DFT results

With HSEsol, we obtain for RbAuTe (rubidium gold telluride) (No. 63) a calculated smallest direct gap of 2.80 eV and a ρ_calc of 6.01 g/cm3. With r2SCAN+rVV10, we obtain for W₂CCl₂ (No. 164) a ρ_calc of 9.01 g/cm3, a signed distance to the hull of all other phases (positive above) of 309 meV atom⁻¹ and a cohesive energy Ec of 5.77 eV/atom. With r2SCAN, we obtain for K₂NaIF₂ (No. 62) a ρ_calc of 3.11 g/cm3, a signed distance to the hull of all other phases (positive above) of 152 meV atom⁻¹ and a cohesive energy Ec of 3.34 eV/atom. Measurements on MoTe2 (P21/m) find a formation enthalpy of -84 kJ/mol, or -0.2902 eV/atom (powder, 298.15 K, quoted from O'Hare and Hope). With r2SCAN+D4, we obtain for molybdenum(IV) telluride (No. 157) a ΔEf of -0.22 eV/atom. Calculations on GdLuAu₂Si₂ (gadolinium lutetium gold silicide) (No. 187) with r2SCAN yield a shear modulus μ of 62 GPa and a Young's modulus E of 155 GPa. With PBEsol+DMFT at 600 K, we obtain for β-cobaltous hydroxide (double counting: following, kelvin: 600) a share of the density of states projected onto magnetic ions at the poorer gap edge in dynamical mean-field theory (0 if there is no gap or a wide band sets it) of 0.0 %. With PBEsol+DMFT at 600 K with a fixed double counting, we obtain for intermetallic Ti₅Sn₃ (No. 193) a share of the density of states projected onto magnetic ions at the poorer gap edge in dynamical mean-field theory (0 if there is no gap or a wide band sets it) of 0.0 %. Calculations on intermetallic EuRhPt (No. 74) with r2SCAN+U yield an energy of the trivalent state relative to the divalent state of 0.38 eV per ion and a volume contraction on going from the divalent to the trivalent state of 2.8 %. With a study of an altermagnet's splitting in HSE06 (with r2SCAN's k-mesh correction), we obtain for MgMn₄Se₅ (magnesium manganese selenide) (No. 82) (remark: from a coarse k-mesh) an average altermagnetic spin splitting (HSE06) of 0.058 eV. Calculations on Pt₂TeSe₃ (No. 156) with r2SCAN yield a ρ_calc of 8.58 g/cm3, a signed distance to the hull of all other phases (positive above) of 24 meV atom⁻¹ and a cohesive energy Ec of 3.96 eV/atom. With r2SCAN+U, we obtain for VTcCl6 (P312) a ΔEf of -1.25 eV/atom. Calculations on CsK₂AuO (cesium potassium gold oxide) (No. 140) with r2SCAN+rVV10 yield a ΔEf of -0.79 eV/atom. Calculations on NiVO(PO₄) (No. 15) with PBE+U yield a calculated smallest direct gap of 1.54 eV. Calculations on silver hexachlororhenate(IV) (No. 148) with r2SCAN+rVV10 yield a ρ_calc of 5.04 g/cm3, a signed distance to the hull of all other phases (positive above) of -30 meV atom⁻¹ and a cohesive energy Ec of 3.30 eV/atom. With r2SCAN+rVV10, we obtain for Bi2OCl2F2 (P-1) (gap: HSE06, wavelength: 589, thickness: 500) a calculated Kane energy at the minimum direct band gap of 0.02 eV. Calculations on N2O3 (P212121) with HSE06 yield a calculated energy gap of 2.58 eV. Calculations on MnCoNiSb (manganese cobalt nickel antimonide) (No. 216) with PBE yield an average volume per atom of 13.7 Å³/atom. With r2SCAN+rVV10, we obtain for Nb₂O₂BrF₅ (No. 1) an average volume per atom of 17.6 Å³/atom. With r2SCAN+rVV10, we obtain for CaIn₂Sb₂ (calcium indium antimonide) (No. 194) a magnetization M of 0.00 Bohr magnetons per atom. Calculations on TiVMoB6 (P-6m2) with r2SCAN yield a magnetization M of 0.00 Bohr magnetons per atom. Calculations on LaCo₄B₄ (lanthanum cobalt boride) (No. 86) with PBE yield a ρ_calc of 7.21 g/cm3, a signed distance to the hull of all other phases (positive above) of -2 meV atom⁻¹, a cohesive energy Ec of 5.93 eV/atom and a DOS(EF) of 0.44 per eV per atom. With r2SCAN, we obtain for LiMnMoF₆ (lithium manganese molybdenum fluoride) (No. 163) a largest atom-resolved magnetic moment of 4.26 Bohr magnetons, a saturation magnetization of 0.22 T and a min(E_non-FM) − EFM of -29 meV per magnetic atom. Calculations on BaLaCo₄P₄ (barium lanthanum cobalt phosphide) (No. 123) with r2SCAN yield a ρ_calc of 6.23 g/cm3, a signed distance to the hull of all other phases (positive above) of 6 meV atom⁻¹, a cohesive energy Ec of 4.77 eV/atom and a DOS(EF) of 0.46 per eV per atom. Calculations on LiBa₂B₅O₁₀ (No. 11) with G0W0 from r2SCAN yield an offset of the lowest direct bandgap above the fundamental bandgap in one-shot GW before excitonic corrections of 0.29 eV. Calculations on WMnB (tungsten manganese boride) (No. 189) with PBE yield a ρ_calc of 13.09 g/cm3, a signed distance to the hull of all other phases (positive above) of -36 meV atom⁻¹, a cohesive energy Ec of 6.58 eV/atom and a DOS(EF) of 0.68 per eV per atom. With an optimally tuned hybrid with spin-orbit coupling, we obtain for LuAgF4 (P-6) a calculated energy gap of 7.13 eV. Calculations on Ba(OH)₂·H₂O (No. 36) with r2SCAN+rVV10 yield an average volume per atom of 10.1 Å³/atom. Calculations on lithium tetrahydridoborate (No. 36) with PBE yield a magnetization M of 0.00 Bohr magnetons per atom. With r2SCAN, we obtain for Sc₂Rh₅CuB₂ (scandium rhodium copper boride) (No. 139) a magnetization M of 0.00 Bohr magnetons per atom. Calculations on U₅CAs₂S₂ (No. 12) with r2SCAN yield a largest atom-resolved magnetic moment of 2.28 Bohr magnetons, a saturation magnetization of 0.00 T, an absolute DOS spin polarization at EF of 0.0 % and a min(E_non-FM) − EFM of -4 meV per magnetic atom. With PBEsol+DMFT at 600 K with U = 5.6 eV, we obtain for AlCrSbO₆ (No. 102) (u: 5.6, double counting: following, kelvin: 600) a share of the density of states projected onto magnetic ions at the poorer gap edge in dynamical mean-field theory (0 if there is no gap or a wide band sets it) of 0.0 %. With PBE, we obtain for Co₅O₈ (cobalt oxide) (No. 216) a magnetization M of 0.38 Bohr magnetons per atom.